B₆NbSc₂ [No. 191] by PET-OMAD-S (machine-learned potential) -> stiffness matrix element C44 208.2 GPa, isotropic Poisson ratio (VRH) 0.124, vL (polycrystal) 9.864 km/s, speed of sound (shear waves, polycrystal) 6.462 km/s, θD from the mean sound velocity 997.8 K
Hg₂SSe₃Si [No. 1] by PBEsol+D3(BJ) -> orientationally averaged effective hole mass (harmonic average) 0.693 mₑ
AgBa₂CuO₈ [No. 1] by GGA-PBEsol (remark: doubtful: it relaxed to a cell whose proportions differ from the given one's by over 8%) -> vL (polycrystal) 3.643 km/s, speed of sound (shear waves, polycrystal) 1.764 km/s, θD from the mean sound velocity 239.7 K
Ba₃O₂P₂S₆ [No. 164] by MACE-MPA-0+D3(BJ) (machine-learned potential) -> stiffness matrix element C44 16.44 GPa, isotropic Poisson ratio (VRH) 0.378, vL (polycrystal) 3.720 km/s, speed of sound (shear waves, polycrystal) 1.646 km/s, θD from the mean sound velocity 190.8 K
Ni₆TaV [No. 65] by WC (remark: doubtful: it includes the strain energy of another functional's geometry) -> E_mix (ref. TaNi₃ and VNi₃, both I4/mmm) 12.42 meV/atom
Ag₂BaGeSSe₃ [No. 1] by HSE -> calculated Eg^dir 1.427 eV
CsNaSn2Cl6 [R3] by AM05 (remark: doubtful: it includes the strain energy of another functional's geometry) -> enthalpy of formation -1.34 eV atom⁻¹
MnS₂ [No. 166] by LDA -> net spin moment 0.95 μB/atom
InGa4As5 [I-4m2] by r2SCAN+D4 -> orientationally averaged effective hole mass (harmonic average) 0.109 mₑ
CsIO₃ [No. 160], cell parameters taken from RbIO₃ by r²SCAN -> frequency of the lowest Γ-point optical mode (negative values denote imaginary frequencies) 96.42 1/cm
KO₃Sn [No. 99] by SevenNet-0 (machine-learned potential) -> frequency of the lowest Γ-point optical mode (negative values denote imaginary frequencies) 83.48 1/cm
As₂MoNb [No. 156] by GGA-PBEsol -> unit-cell parameter a 3.336 Å, c-axis length 13.63 Å, density 8.557 g cm⁻³, average nearest-neighbor distance ⟨dNN⟩ 2.562 Å
AuI₄K₅ [No. 12] by GGA-PBEsol -> bulk modulus B 12 GPa
CGeSi3 [R3m] by PET-MAD-S 1.6 (machine-learned potential) -> VRH shear modulus G 63.05 GPa, Young's modulus E in the Hill approximation 158.5 GPa, stiffness matrix element C11 179.6 GPa, stiffness matrix element C12 51.65 GPa, stiffness matrix element C13 69.27 GPa, stiffness matrix element C33 260.0 GPa
MoZr₇ [No. 123] by HSE -> enthalpy of formation 0.16 eV atom⁻¹
tetragonal O₃PbTi [No. 99] by r²SCAN -> calculated Eg^dir 2.923 eV
NiRh₂Zn₃ [No. 123] by r²SCAN -> average DOS within approximately ±0.2 eV of the Fermi level 0.430 states/eV per atom, Drude plasma energy ħω_p averaged over directions 5.560 eV, basal-plane Drude plasma energy ħω_p 5.891 eV, ħω_p,c 4.831 eV, direction-averaged ρλ 10.23 10⁻¹⁶ Ω m², bulk resistivity × MFP, basal plane 9.062 10⁻¹⁶ Ω m²
BrCl₂Na [No. 194] by rSCAN -> average volume per atom 29.6 Å³/atom
cubic perovskite Cl₃CsMg [No. 221] by TASK (remark: doubtful) -> orientationally averaged effective hole mass (harmonic average) 1.469 mₑ
Cd₄Se₅Sn [No. 139], ε_[110] = -1%, uniaxial by GGA-PBEsol -> average volume per atom 22.9 Å³/atom
C₂N₂Ti₃V [No. 65] by MACE-MPA-0 (machine-learned potential) -> enthalpy of formation -1.25 eV atom⁻¹
Al₂Ga₂SrZn₂ [No. 166], cell parameters taken from SrMg₂Zn₂Ga₂ by r²SCAN -> calculated Eg 0.00 eV
AgHg₂ScSe₄ [No. 121] by GW (G0W0@HSE06) -> calculated Eg^dir 1.750 eV
AlGaIn₂Sb₄ [No. 8] by HSE -> calculated Eg^dir 0.565 eV
C₆Nb₂Ta₃Ti [No. 156] by GGA-PBEsol -> average volume per atom 10.8 Å³/atom
Mg2Al2S3Te2 [P-3m1], -2.4% biaxial strain in the (0001) plane, other dimensions held by HSE06+D3 -> average nearest-neighbor distance ⟨dNN⟩ 2.398 Å, d_min(Al–first shell) 2.157 Å, maximum distance from Al to its first-shell neighbors 2.157 Å
MgZrIrGa [F-43m] by PET-OMat-S (machine-learned potential) -> bulk modulus B 137 GPa
wurtzite AsIn, ε_[0001] = +0.8%, uniaxial by r²SCAN (remark: doubtful: the gap is so narrow that the bands may be crossed or inverted) -> calculated Eg^dir 0.086 eV; vs lab value: AsIn (wurtzite, P63mc): band gap = 0.44 eV (nanostructure, 300 K, polarized photocurrent spectroscopy)
AlInSrTe₄ [No. 125] by HSE -> calculated Eg 1.49 eV
A15 Nb₃Sn, ε_[001] = -1.6%, uniaxial by MACE-MPA-0 (machine-learned potential) -> energy difference ΔE with respect to the unstrained lattice 2.871 meV/atom, uniaxial stress (tension positive) -3.083 GPa
TaW2C2 [Immm] by GGA-PBEsol -> θD from the mean sound velocity 481.6 K
HfPtSe₆Sn [No. 146], under biaxial strain of +1.2% in the (0001) plane by r2SCAN+rVV10 -> average volume per atom 25.2 Å³/atom